compound & space group & system & method & ΔE_f [eV atom⁻¹] & measured \\
\hline
hexagonal BaPtSi & P-6m2, No. 187 & - & DFT (r2SCAN) & -0.89 & - \\
orthorhombic ClNZr & Pmmn, No. 59 & - & DFT (PBE) & -1.82 & - \\
orthorhombic AlPt2 & Pnma, No. 62 & - & DFT (PBE) & -0.85 & AlPt2 (Pmma): formation enthalpy = -264 kJ/mol, or -0.9121 eV/atom (quoted from the de Boer 1988 and Pretorius 1991 compilations) \\
triclinic KMoS2 & P-1, No. 2 & - & DFT (r2SCAN) & -1.04 & - \\
orthorhombic B4Os3Ta5 & Pmmm, No. 47 & - & DFT (PBE) & -0.58 & - \\
triclinic F4Ni5O8V2 & P-1, No. 2 & - & r²SCAN+rVV10 & -2.06 & - \\
monoclinic C2H6O4N2S & C2, No. 5 & spin-unpolarized & r²SCAN+D4 & -0.61 & - \\
rhombohedral CoMnO2 & R-3m, No. 166 & - & r²SCAN+U & -1.60 & - \\
orthorhombic O6P4 & Cmcm, No. 63 & - & r²SCAN+D4 & -1.60 & O6P4 (P21/m): formation enthalpy = -1640.1 kJ/mol (298 K) \\
orthorhombic Co6Sn5Y3 & Immm, No. 71 & - & DFT (r2SCAN) & -0.24 & - \\
LaSeI & R-3m & - & HSEsol & -2.04 & - \\
tetragonal Ba2O10U2Zr & I4/mmm, No. 139 & spin-unpolarized & r²SCAN+U & -3.35 & - \\
monoclinic KPb2S3Tl & Pm, No. 6 & - & r²SCAN+rVV10 & -0.73 & - \\
tetragonal C8K5N8Nb & I-4, No. 82 & - & DFT (r2SCAN) & -0.33 & - \\
hexagonal CuGaTi & P63/mmc, No. 194 & - & DFT (r2SCAN) & -0.38 & - \\
Ti2Ta5Ga3C4 & P63/mmc & - & DFT (r2SCAN) & -0.70 & - \\
tetragonal GeLaV & P4/nmm, No. 129 & - & DFT (r2SCAN) & -0.56 & - \\
tetragonal Fe2H4Sc & I41/a, No. 88 & - & DFT (r2SCAN) & -0.24 & - \\
SrZrF6 & P42/m & - & DFT (r2SCAN) & -4.15 & - \\
monoclinic Ba3Cr2O8 & C2, No. 5 & - & r²SCAN+U+rVV10 & -2.69 & - \\
hexagonal ClRhTe & P63mc, No. 186 & - & r²SCAN+D4 & -0.70 & - \\
trigonal AgI6LiPd & P312, No. 149 & - & r²SCAN+rVV10 & -0.43 & - \\
Li3PSe4 & I-42m & - & HSEsol & -0.87 & - \\
RbMnTiO4 & P21/m & - & r²SCAN+U+rVV10 & -2.58 & - \\